Calculated properties

formula & space group & case & functional & remark & result & experiment \\
\hline
cubic RbCdF3 & Pm-3m & - & LDA+U & - & lowest ω$_{opt}$(Γ) (< 0 if imaginary) 55.10 cm⁻¹; mean electronic dielectric constant ε$_{∞}$ 2.505; static refractive index n(0) averaged over directions 1.583; extraordinary minus ordinary refractive index 0.000 & - \\
GeNi$_{4}$Si$_{3}$ & No. 146 & - & DFT (PBE) & doubtful: it includes the strain energy of another functional's geometry & E$_{form}$ -0.3 eV atom⁻¹ & - \\
O$_{2}$Sn & No. 180 & - & HSE06+D3(BJ)-ATM & - & calculated energy band gap 3.7 eV & O2Sn (rutile, P42/mnm): band gap = 3.7 eV \\
BaPbRu2O6 & P4/mmm & - & DFT (r2SCAN) & doubtful & DOS within ~0.2 eV of E$_{F}$ 0.269 states/eV per atom; maximum spin magnetic moment on a single atom 1.456 Bohr magnetons & - \\
half-Heusler FeSbTa & No. 216 & -0.5% biaxial strain parallel to (001) & GW (G0W0 from PBE) & - & calculated energy band gap 0.6 eV & unstrained FeSbTa (F-43m): band gap = 0.53 eV (room-temperature FTIR reflectance) \\
TaMoW2 & Pmmm & - & LDA (VWN) & - & DOS within ~0.2 eV of E$_{F}$ 0.418 states/eV per atom; Fermi-surface average of v$_{F}$ 7.547 10⁵ m/s & - \\
L12 Pd3Au & Pm-3m & - & DFT (PBE) & - & D$_{calc}$ 13.45 g/cm³; mean nearest-neighbour distance 2.825 Å; unit-cell edge length a 3.995 Å; mean Pd-site bond distance (CN = 12) 2.825 Å & - \\
CoNi$_{2}$Pd & No. 12 & uniaxial strain ∥ [100]: +2%, transverse dimensions constant & DFT (PBEsol) & - & DOS within ~0.2 eV of E$_{F}$ 1.202 states/eV per atom; Fermi-surface average of v$_{F}$ 2.663 10⁵ m/s; spin polarisation of the electronic states near the Fermi level -74.39 %; maximum spin magnetic moment on a single atom 1.842 Bohr magnetons; ΔE vs. the undeformed cell 5.315 meV/atom; axial stress under uniaxial loading (tensile positive) 7.212 GPa & - \\
CuNi & No. 65 & - & DFT (PBEsol) & - & Fermi-surface average of v$_{F}$ 3.488 10⁵ m/s; relative energy vs. the P4/nmm polymorph 50.69 meV/atom & - \\
In6SbAs2P3 & P31m & -1% biaxial strain in the (0001) plane & DFT (PBE) & - & ε$_{zz}$ (z normal to the (0001) plane) 0.521 % & - \\
AlB5N3As3 & Cm & - & GFN1-xTB (tight binding) & - & bulk modulus K 176 GPa & - \\
Hf$_{3}$O$_{8}$Zr & No. 115 & +2.4% biaxial strain parallel to (001) & DFT (PBE) & - & effective mass of electrons 0.96 m0 & - \\
CoCr$_{2}$O$_{4}$ spinel & - & - & DFT (PBEsol) & - & magnetization M 0.4 μ_B/atom & saturation moment per atom = 0.0257 μB (spinel, 0 K) \\
Si$_{2}$Zr$_{3}$ & No. 127 & - & PET-OMat-S (machine-learned potential) & - & atomic volume 19 Å^3/atom & - \\
Al$_{2}$As$_{3}$Ga & No. 156 & -1% biaxial strain parallel to (11-20) & DFT (PBEsol) & - & atomic volume 23 Å^3/atom & - \\
Ti4SiGe3 & Cm & - & DFT (PBE) & - & DOS within ~0.2 eV of E$_{F}$ 0.846 states/eV per atom & - \\